DFT results

compound & space group & case & theory & remark & result & measured \\
\hline
Na2Sn2Br3Cl3 & R3 & (2-1-16) surface & r²SCAN+rVV10 & - & γ$_{surf}$ 0.21 J/m^2 & - \\
Sn$_3$TeSe$_2$ & P2$_1$/c, No. 14 & temperature: 600, bands: hse06, carriers: electrons, doping: 19 & r²SCAN's bands fitted to HSE06's (with spin-orbit coupling) & - & E$_g$ used (HSE06+SOC) 0.88 eV & - \\
sodium fluoride (Na$_3$F$_2$) & R$\bar{3}$m, No. 166 & (01$\bar{1}$5) facet & r2SCAN meta-GGA & - & work function Φ 2.19 eV & - \\
Zr$_6$Hf$_4$CsAs$_8$Te$_4$ & P2/m, No. 10 & - & r2SCAN meta-GGA & - & ΔH$_f$ -1.20 eV per atom & - \\
intermetallic Y$_3$Au$_3$Bi$_4$ & R3m, No. 160 & - & r²SCAN+rVV10 & - & density 10.35 g/cc; energy above the lowest-energy combination of other phases 80 meV/atom; cohesive energy 4.15 eV per atom; D(E$_F$) 0.14 per eV per atom & - \\
Cu3VTe4 & I-4c2 & - & r2SCAN meta-GGA & - & theoretical band-gap energy 0.30 eV & - \\
HoTaF8 & Cccm & - & HSE06, on the structure from r²SCAN, of the electrons alone, at long wavelengths & - & refractive index n (HSE06) 1.414; HSE06-calculated refractive-index anisotropy Δn 0.040 & - \\
Cd$_2$Te$_3$O$_8$ & C2, No. 5 & - & strained cells' levels (r²SCAN, without spin-orbit coupling) & - & electron deformation potential 1.1 eV & - \\
magnesium nitride & R$\bar{3}$c, No. 167 & - & r2SCAN meta-GGA & - & total magnetic moment per atom 0.00 μB per atom & - \\
Pd6SiSb2 & P-62m & (11-20) surface & r2SCAN meta-GGA & - & γ$_{surf}$ 0.97 J/m^2 & - \\
Fe$_2$B$_5$C$_7$(100) surface & Amm2, No. 38 & without spin polarization & DFT (PBEsol) & - & γ$_{surf}$ 2.02 J/m^2 & - \\
3R-tungsten disulfide & R3m, No. 160 & - & r²SCAN+rVV10 & - & cell volume per atom 18.1 A^3/atom & volume 17.74 Å³/atom (diffraction) \\
Bi$_2$AlSr$_2$LiH$_2$ & P$\bar{4}$m2, No. 115 & - & HSE06 hybrid DFT & - & cell volume per atom 22.6 A^3/atom & - \\
Mn$_3$AsN & P$\bar{4}$m2, No. 115 & - & r2SCAN meta-GGA & - & density 6.09 g/cc; energy above the lowest-energy combination of other phases 58 meV/atom; cohesive energy 3.92 eV per atom; D(E$_F$) 0.13 per eV per atom & - \\
Zn2Ga3RhO8 & R-3m & carriers: electrons & full matrix elements in PBEsol, on HSE06's bands & - & full-matrix-element electron mobility 240 cm² V⁻¹ s⁻¹ & - \\
NiAs-type magnesium selenide & - & - & r2SCAN meta-GGA & - & ΔH$_f$ -1.45 eV per atom & MgSe (NaCl type (B1), Fm-3m): formation enthalpy -272 kJ/mol, or -1.41 eV/atom (298 K) \\
zinc gallium tin nitride (ZnGa$_2$SnN$_4$) & I$\bar{4}$2m, No. 121 & (102) facet & r2SCAN meta-GGA & - & γ$_{surf}$ 1.86 J/m^2 & - \\
zirconium tin oxide (ZrSnO$_4$) & Pca2$_1$, No. 29 & - & HSE06 hybrid DFT & - & theoretical smallest valence-to-conduction band separation at the same k-point 4.66 eV & - \\
Rb2Zn3Te4 & Ibam & gap: HSE06, wavelength: 248, period: 100, width: 30, height: 150 & an index that was given by hand & with an index that was given by hand & 248 nm transmittance as a wire-grid polarizer 41 %; n$_{film}$(248 nm) 2.79; thin-film extinction coefficient (k) at λ = 248 nm 1.60 & - \\
NaLiCa4Sb2O2 & P-4m2 & (001) surface & r²SCAN+rVV10 & - & valence band maximum below the vacuum level 2.11 eV & - \\
sodium barium oxide (Na$_2$BaO) & P4/nmm, No. 129 & - & r2SCAN meta-GGA & - & cell volume per atom 29.2 A^3/atom & - \\
ordered Ga$_{0.5}$Al$_{0.5}$F$_3$ & P312, No. 149 & - & RPA on RPBE's orbitals, for r²SCAN's lowest face & - & γ$_{RPA}$ 0.77 J/m^2 & - \\
In2Ga3O6N & R3m & - & r2SCAN meta-GGA & - & cell volume per atom 11.5 A^3/atom & - \\
niobium selenide (Nb$_5$Se$_4$) & I4/m, No. 87 & (110) facet & r2SCAN meta-GGA & - & work function Φ 3.73 eV & - \\
yttrium copper oxide (Y$_2$Cu$_2$O$_5$) & Pnma, No. 62 & temperature: 300 & Boltzmann equation in PET-OMat, on a structure that the potential relaxed and DFT didn't & - & wave-like tunneling fraction of κ$_L$ at 300 K from the Boltzmann transport equation with a machine learning potential 14.34 %; 4-phonon scattering normalised by total scattering for heat-transporting modes at 300 K (phonon Boltzmann equation, MLFF) 6.8 %; κ-weighted median phonon MFP (MLIP, BTE, 300 K) 43.2 nm; lattice thermal conductivity along the a axis at 300 K from the Boltzmann transport equation with a machine learning interatomic potential 3.03 W/mK; κ$_{lat}$ along the b axis at 300 K from the phonon Boltzmann equation with a machine-learned potential 3.56 W/mK; phonon thermal conductivity along the c axis at 300 K from the BTE with an ML potential 3.03 W/mK & - \\
FeCo2Ni3 & Cmmm & - & r2SCAN meta-GGA & - & maximum local magnetic moment 3.04 μ_B; magnetic polarization J 1.57 T; absolute spin polarisation at the Fermi level 62 %; energetic preference for ferromagnetism over the lowest-lying alternative ordering 111 meV per magnetic atom & - \\
potassium thallium cadmium selenide (KTlCdSe$_3$) & Cc, No. 9 & - & r²SCAN+rVV10 & - & bulk modulus K 27 GPa & - \\
barium tritelluride & P$\bar{4}$2$_1$m, No. 113 & temperature: 600, bands: hse06, carriers: holes, doping: 19 & AMSET without the carriers' screening of phonons (r²SCAN's bands fitted to HSE06's, with spin-orbit coupling) & - & AMSET thermopower at 600 K for 10¹⁹ cm⁻³ hole doping 554 μV/K; p-type PF_max (AMSET, 600 K) 13.3 μW/(cm K²); peak thermoelectric power factor (PF) for holes along the most favorable axis calculated with AMSET at 600 K 16.1 μW/(cm K²); AMSET peak σS² along the most favorable axis divided by σS² along the least favorable axis at equal p-type doping and 600 K 2.1; dimensionless figure of merit at 600 K, optimized over hole concentration, for an assumed phonon thermal conductivity 0.61 & - \\
Al$_5$Nd$_3$O$_{12}$ garnet & - & - & r2SCAN meta-GGA & - & ΔH$_f$ -3.50 eV per atom & - \\
iridium silicide (Ir$_2$Si) & Fm$\bar{3}$m, No. 225 & - & r2SCAN meta-GGA & - & density 15.53 g/cc; energy above the lowest-energy combination of other phases 30 meV/atom; cohesive energy 6.82 eV per atom; D(E$_F$) 0.79 per eV per atom & Ir2Si (Pnma): density 17.066 g/cm³ (X-ray) \\
HfTiN & Cmmm & - & the Boltzmann equation for a metal (r²SCAN, scaled by Ziman's formula, with PBEsol's spin-orbit correction) & - & Ziman resistivity ρ$_e$-ph at T = 77 K 3.22 uOhm cm & - \\
titanium niobium oxide (TiNbO$_2$) & R$\bar{3}$m, No. 166 & - & Meep, on r²SCAN+U & - & WGP ER (λ = 365 nm) 20.0 dB; 365 nm transmittance as a wire-grid polarizer 63 % & - \\